DFT results

formula & space group & expt. & method & result \\
\hline
YAlBr6 & R3 & - & HSE06 hybrid DFT & calculated smallest valence-to-conduction band separation at the same k-point 4.71 eV \\
monoclinic HfS3 (hafnium trisulfide) & P2_1/m & HfS3 (monoclinic ZrSe3-type, P21/m): smallest direct gap = 2.3 eV (nanostructure, UV-vis-NIR absorption) & HSE06 hybrid DFT & calculated smallest valence-to-conduction band separation at the same k-point 2.03 eV \\
CsCl-type thallium bromide & Pm-3m & smallest direct gap = 3.05 eV (optical), band gap = 2.7 eV & HSE06 hybrid DFT & calculated smallest valence-to-conduction band separation at the same k-point 2.46 eV; calculated band gap with SOC 1.79 eV \\
bismoclite (bismuth oxychloride) & P4/nmm & smallest direct gap = 3.5 eV (298 K, optical absorption), band gap = 3.44 eV (tetragonal, powder, UV-vis diffuse reflectance), density = 7.72 g/cm³ (288 K) & HSE06 hybrid DFT & calculated smallest valence-to-conduction band separation at the same k-point 4.28 eV; calculated band gap with SOC 3.26 eV; ρ_calc 7.26 g cm⁻³; E_hull (compound itself excluded from the hull) -71 meV per atom \\